elpasolite Cs2AgSbCl6, (110) biaxial strain, ε = +2% / DFT (PBEsol) / density 3.911 g/cm³ / mean distance to the nearest neighbour 2.848 Å / shortest distance from Cs to its first shell of neighbours 3.661 Å / longest distance from Cs to its first shell of neighbours 3.810 Å / strain normal to the (110) plane -2.010 %
ordered Mn2Ga0.5Al0.5C2 (C2/m, no. 12) / DFT (PBE) (remark: not the ground state) / density 5.760 g/cm³ / mean distance to the nearest neighbour 1.924 Å / lattice constant a 5.205 Å / lattice constant c 7.490 Å / β of the conventional cell 100.0 ° / mean distance from the C site to its 2 nearest neighbours 1.475 Å
FeCoO2 (P-3m1, no. 164) / DFT (PBEsol) / density 6.553 g/cm³ / mean distance to the nearest neighbour 2.094 Å / lattice constant a 3.045 Å / lattice constant c 13.89 Å
VTiSi2 (Cmmm, no. 65) / DFT (PBE) / density 4.657 g/cm³ / mean distance to the nearest neighbour 2.523 Å / lattice constant a 3.470 Å / lattice constant b 4.265 Å / lattice constant c 7.466 Å / mean distance from the V site to its 12 nearest neighbours 2.678 Å
CdAs (Fm-3m, no. 225) / DFT (PBE) / density 6.900 g/cm³ / mean distance to the nearest neighbour 2.825 Å / lattice constant a 5.650 Å / shortest distance from Cd to another atom 2.825 Å [expt.: CdAs (orthorhombic, Pbca): density 6.63 g/cm³]
BaSi6N8 (Imm2, no. 44) / DFT (PBEsol) / density 3.860 g/cm³ / mean distance to the nearest neighbour 1.788 Å / lattice constant a 7.936 Å / lattice constant b 9.364 Å / lattice constant c 4.838 Å / mean distance from the Ba site to its 2 nearest neighbours 2.764 Å [expt.: a = 7.932, b = 9.344, c = 4.836 Å (powder X-ray diffraction, on the paper's own axes)]
TaSiC2 (P6_3mc, no. 186) / DFT (PBE) / density 7.782 g/cm³ / mean distance to the nearest neighbour 1.969 Å / lattice constant a 3.213 Å / lattice constant c 11.13 Å / mean distance from the Ta site to its 4 nearest neighbours 2.085 Å
ordered Hf0.5Ti0.5Sb0.5P0.5 (P-6m2, no. 187), P3m1 ordering, 5% unlike pairs / DFT (PBE) / density 8.092 g/cm³ / mean distance to the nearest neighbour 2.605 Å / lattice constant a 3.730 Å / lattice constant c 25.82 Å
ordered Sn0.5Ge0.5Sb2S4 (Cm, no. 8) / DFT (PBEsol) / density 4.577 g/cm³ / mean distance to the nearest neighbour 2.537 Å / lattice constant a 12.28 Å / lattice constant b 5.457 Å / lattice constant c 11.11 Å / β of the conventional cell 114.2 °
Co2FeCd (Fm-3m, no. 225) / DFT (PBE) / density 8.948 g/cm³ / mean distance to the nearest neighbour 2.584 Å / lattice constant a 5.966 Å / mean distance from the Cd site to its 8 nearest neighbours 2.584 Å
ScB2N3 (R32, no. 155) / rVV10 / density 2.718 g/cm³ / mean distance to the nearest neighbour 1.562 Å / lattice constant a 4.610 Å / lattice constant c 21.63 Å / mean distance from the Sc site to its 3 nearest neighbours 1.942 Å
Ti8Mo4CN3 (P-3m1, no. 164) / DFT (r2SCAN) / density 6.476 g/cm³ / mean distance to the nearest neighbour 2.279 Å / lattice constant a 2.921 Å / lattice constant c 28.48 Å / mean distance from the Ti site to its 3 nearest neighbours 2.078 Å
CsTlI2 (P4/mmm, no. 123) / DFT (PBE) / density 5.479 g/cm³ / mean distance to the nearest neighbour 3.832 Å / lattice constant a 4.469 Å / lattice constant c 8.971 Å / mean distance from the Cs site to its 8 nearest neighbours 3.967 Å
CuAu-I ordered InGaAs2 (P-4m2) / DFT (PBEsol) / density 5.465 g/cm³ / mean distance to the nearest neighbour 2.514 Å / lattice constant a 4.148 Å / lattice constant c 5.904 Å / mean distance from the As site to its 4 nearest neighbours 2.547 Å
2H-AgGaO2 / DFT (PBE) / density 6.952 g/cm³ / mean distance to the nearest neighbour 2.049 Å / lattice constant a 3.039 Å / lattice constant c 12.52 Å / mean distance from the Ag site to its 2 nearest neighbours 2.116 Å
ilmenite-type MgGeO3 (R-3, no. 148) / DFT (PBEsol) / density 4.908 g/cm³ / mean distance to the nearest neighbour 1.904 Å / lattice constant a 4.965 Å / lattice constant c 13.78 Å / shortest distance from Mg to another atom 2.024 Å [expt.: density 4.97 g/cm³ (ilmenite), a = 4.937, c = 13.741 Å (298 K, X-ray powder diffraction)]
AgGa2S4 (I4/mmm, no. 139) / DFT (PBE) / density 3.957 g/cm³ / lattice constant a 4.883 Å
Sc2V2CoCu (P4/mmm, no. 123) / DFT (PBEsol) / density 5.835 g/cm³ / mean distance to the nearest neighbour 2.645 Å / lattice constant a 2.931 Å / lattice constant c 10.41 Å / mean distance from the Co site to its 8 nearest neighbours 2.499 Å
ThPd2H2 (P6/mmm, no. 191) / DFT (r2SCAN) / density 10.93 g/cm³ / mean distance to the nearest neighbour 1.991 Å / lattice constant a 4.644 Å / lattice constant c 3.636 Å / mean distance from the Pd site to its 2 nearest neighbours 1.818 Å
Cu3Mg2CdSb4 (P-42m, no. 111) / DFT (PBEsol) / density 5.816 g/cm³ / mean distance to the nearest neighbour 2.667 Å / lattice constant a 6.062 Å / lattice constant c 6.517 Å / mean distance from the Sb site to its 6 nearest neighbours 2.729 Å
Sc2YInO6 (Cm) / DFT (PBEsol) / density 4.982 g/cm³ / mean distance to the nearest neighbour 2.071 Å / lattice constant a 12.05 Å / lattice constant b 3.248 Å / lattice constant c 6.908 Å / β of the conventional cell 106.1 °
ordered In0.5Al0.5Sb (P-4m2, no. 115) / DFT (PBEsol) / density 5.027 g/cm³ / mean distance to the nearest neighbour 2.716 Å / lattice constant a 4.487 Å / lattice constant c 6.323 Å / mean distance from the Sb site to its 4 nearest neighbours 2.746 Å
ordered Al0.5In0.5N (C2/m, no. 12) / DFT (PBE) / density 6.404 g/cm³ / mean distance to the nearest neighbour 2.102 Å / lattice constant a 16.29 Å / lattice constant b 3.117 Å / lattice constant c 5.518 Å / β of the conventional cell 109.5 °
CuIn2AsS2 (I-4m2, no. 119) / DFT (PBEsol) / density 5.176 g/cm³ / mean distance to the nearest neighbour 2.429 Å / lattice constant a 4.075 Å / lattice constant c 16.70 Å / mean distance from the As site to its 4 nearest neighbours 2.585 Å
ordered Sn0.25Ge0.5Si0.25O2 (Imm2, no. 44) / DFT (PBEsol) / density 6.005 g/cm³ / mean distance to the nearest neighbour 1.855 Å / lattice constant a 6.244 Å / lattice constant b 6.362 Å / lattice constant c 11.70 Å
ZrTaIrZn (P4mm, no. 99) / DFT (PBEsol) / density 12.99 g/cm³ / mean distance to the nearest neighbour 2.730 Å / lattice constant a 3.227 Å / lattice constant c 6.500 Å / mean distance from the Ir site to its 14 nearest neighbours 2.984 Å
Ga2Al2N3Sb (Pm) / DFT (PBEsol) / density 4.771 g/cm³ / mean distance to the nearest neighbour 1.981 Å / lattice constant a 5.146 Å / lattice constant b 3.231 Å / lattice constant c 7.483 Å / β of the conventional cell 92.09 °
CoAuAg2 (Pmm2, no. 25), ferromagnetic (010) sheets with alternating magnetization / DFT (PBEsol) / density 12.79 g/cm³ / mean distance to the nearest neighbour 2.725 Å
GaB5N3P3 (Amm2) / r²SCAN+D3(BJ) / density 2.715 g/cm³ / mean distance to the nearest neighbour 1.615 Å / lattice constant a 6.808 Å / lattice constant b 8.946 Å / lattice constant c 5.197 Å / mean distance from the Ga site to its first shell of neighbours 1.759 Å
GaBNP (P3m1, no. 156) / DFT (PBEsol) / density 4.452 g/cm³ / mean distance to the nearest neighbour 1.774 Å / lattice constant a 3.179 Å / lattice constant c 5.350 Å / mean distance from the Ga site to its 3 nearest neighbours 1.963 Å
CoGe (P6_3/mmc, no. 194) / DFT (PBEsol) / density 6.891 g/cm³ / mean distance to the nearest neighbour 2.291 Å / lattice constant a 3.997 Å / lattice constant c 4.582 Å / shortest distance from Co to another atom 2.291 Å [expt.: CoGe (Ni3Sn4 type, C2/m): density 8.24 g/cm³ (pycnometric)]
ordered YIn0.5Ga0.5O3 (P-3m1, no. 164) / DFT (PBEsol) / density 5.449 g/cm³ / mean distance to the nearest neighbour 2.169 Å / lattice constant a 3.556 Å / lattice constant c 12.76 Å / mean distance from the Y site to its 5 nearest neighbours 2.142 Å